According to DFT-PBEsol, CaZnO2 (R3m) has an average volume per atom of 14.5 A^3/atom.
According to DFT-PBE, Tb3MnNiB6 (P63/m) has an average volume per atom of 14.2 A^3/atom.
When CuInTe2 (I-42d) at ambient pressure is measured, the volume is 29.33 Å³/atom (diffraction). At the DFT-PBEsol level, CuAu-ordered copper indium telluride (under an applied pressure of 2 GPa) shows an average volume per atom of 28.6 A^3/atom.
According to PET-OMAD-S (machine-learned potential), Co3NiSi8 (R-3m) (at 20 GPa) has an average volume per atom of 11.4 A^3/atom.
At the DFT-PBEsol level, TiWAl (Fmm2) (-2.4% uniaxial deformation along [010]) shows an average volume per atom of 15.5 A^3/atom.
At the DFT-PBEsol level, Nb3V2N5 (I4/mmm) (-1% (001) biaxial strain) shows an average volume per atom of 9.7 A^3/atom.
At the rSCAN level, RbCdSb (P4/nmm) (-1.2% (001) biaxial strain) shows an average volume per atom of 34.2 A^3/atom.
According to PET-MAD-S 1.6 (machine-learned potential), ordered Ta0.4Nb0.6N (R-3m) has an average volume per atom of 10.8 A^3/atom.
According to PBE+D3(BJ), ordered LiCl0.8Br0.2 (I4/mmm) has an average volume per atom of 16.8 A^3/atom.
Experimentally, IrMn (P4/mmm) has a volume of 13.53 Å³/atom (diffraction). At the MACE-MPA-0 (machine-learned potential) level, IrMn (P4/mmm) shows an average volume per atom of 13.7 A^3/atom.
At the DFT-PBEsol level, ordered Ga1.5Al0.5O3 (Cm) (+3.6% uniaxial deformation along [100]) shows an average volume per atom of 10.4 A^3/atom.
At the DFT-PBEsol level, Ag2TaNbO6 (R3) (+4.5% biaxial strain in the (0001) plane) shows an average volume per atom of 12.5 A^3/atom.
In the lab, unstrained PbNb2O6 (R3m) shows a volume of 13.62 Å³/atom (diffraction). At the DFT (r2SCAN) level, PbNb2O6 (R3) (-0.5% biaxial strain in the (0001) plane) shows an average volume per atom of 13.8 A^3/atom.
At the DFT-PBE level, Hg2AsI (R3m) (-1.6% (0001) biaxial strain) shows an average volume per atom of 36.1 A^3/atom.
According to DFT-PBEsol, FePtNi6 (Pmm2) has an average volume per atom of 11.2 A^3/atom.
In the lab, NbN (Fm-3m) shows a volume of 10.52 Å³/atom (diffraction). According to revPBE, niobium nitride (P63mc) has an average volume per atom of 13.4 A^3/atom.
When unstrained VSi2 (P6422) is measured, the volume is 12.82 Å³/atom (diffraction). At the DFT-PBE level, C40 vanadium disilicide (P6422) (-3% uniaxial deformation along [11-20]) shows an average volume per atom of 12.5 A^3/atom.
As measured, unstrained HgSe (F-43m) has a volume of 28.07 Å³/atom (diffraction). At the PET-OMAD-S (machine-learned potential) level, zinc-blende HgSe (F-43m) (+0.75% biaxial strain in the (001) plane) shows an average volume per atom of 28.9 A^3/atom.
In experiments on Pd (Fm-3m), the volume is 14.75 Å³/atom (diffraction). At the DFT-PBE level, palladium shows an average volume per atom of 15.5 A^3/atom.
According to PET-OMAD-S (machine-learned potential), Li2NbBiO6 (R3) (R3 order with 40% unlike pairs) has an average volume per atom of 11.9 A^3/atom.
At the DFT-PBE level, OsRuAs4 (P2/m) (-1.5% uniaxial deformation along [001]) shows an average volume per atom of 17.1 A^3/atom.
According to DFT-PBE, RhPt (R-3m) (+0.8% biaxial strain in the (0001) plane) has an average volume per atom of 15.1 A^3/atom.
At the EAM (force field) level, CoAl3 (P4/mmm) (-1.2% uniaxial deformation along [100]) shows an average volume per atom of 15.1 A^3/atom.
As measured, MgSiP2 (I-42d) has a volume of 20.65 Å³/atom (diffraction). At the DFT-PBE level, chalcopyrite magnesium silicon phosphide shows an average volume per atom of 21.2 A^3/atom.